{"compound": "ZrZn", "space_group": "Pm-3m", "lab value": "volume 18.56 Å³/atom (diffraction)", "method": "GGA-PBEsol", "volume [Å³ per atom]": 18}
{"compound": "HfZrTi₂Nb₂N₆", "space_group": "P3m1", "system": "-1.2% biaxial strain in the (0001) plane", "method": "GGA-PBEsol", "strain normal to the (0001) plane [%]": 1.044}
{"compound": "HfSnS4", "space_group": "P-4m2", "system": "at 3 GPa", "method": "GGA-PBE", "density of states within about 0.2 eV of the Fermi level [states/eV per atom]": 0.107}
{"compound": "WMo", "space_group": "Cmmm", "method": "optB88-vdW", "density of states within about 0.2 eV of the Fermi level [states/eV per atom]": 0.540, "mean Fermi velocity [10⁵ m/s]": 8.184}
{"compound": "rutile tin(IV) oxide", "system": "+1.5% biaxial strain in the (110) plane", "lab value": "unstrained SnO2 (rutile, P42/mnm): electron mass 0.24 m_e", "method": "GLLB-SC", "mean electron mass [electron masses]": 0.24}
{"compound": "cubic titanium(IV) carbide", "method": "LAK", "remark": "without LO-TO splitting", "top optical phonon [cm⁻¹]": 548}
{"compound": "AlB2-type scandium diboride", "lab value": "volume 10.08 Å³/atom (diffraction)", "method": "GGA-PBEsol", "volume [Å³ per atom]": 10}
{"compound": "V₄CdO₈", "space_group": "C2/m", "method": "PBE+U", "net moment [μB per atom]": 0.2}
{"compound": "NbMoS4", "space_group": "R3m", "method": "LDA", "density of states within about 0.2 eV of the Fermi level [states/eV per atom]": 0.416}
{"compound": "TaV₂CN₂", "space_group": "P3m1", "system": "on the lattice of TaNb2CN2", "method": "LDA", "net moment [μB per atom]": 0.0}
{"compound": "Ga₄Te₂SeS", "space_group": "P3m1", "method": "GW (G0W0@PBEsol)", "calculated band gap [eV]": 0.4}
{"compound": "lead dibromide (PbBr₂)", "space_group": "P4₂/mnm", "lab value": "PbBr2 (Pnma): band gap 4.23 eV (from exciton spectrum)", "method": "HSE06@PBE", "calculated band gap [eV]": 3.2}